First-principles data

copper diphosphide (P21/c) by GW (G0W0@r2SCAN) -> calculated band-gap energy 1.44 eV; vs observed: band gap 1.51 eV (optical absorption edge at room temperature)
rutile IrO2(100)/SiO2(101) (I-42d) stack by r2SCAN+rVV10 (remark: this method failed a lab check: work of separation) -> work of separation W_sep 1.92 J/m²
Nb3Mn3Ge2Si (P-62m) by r2SCAN+SOC -> magnetocrystalline anisotropy constant -0.32 MJ/m³, E_MCA -0.091 meV per magnetic atom
NiFeSi2 (Cm) by r2SCAN+SOC -> magnetocrystalline anisotropy constant 0.083 MJ/m³, E_MCA 0.023 meV per magnetic atom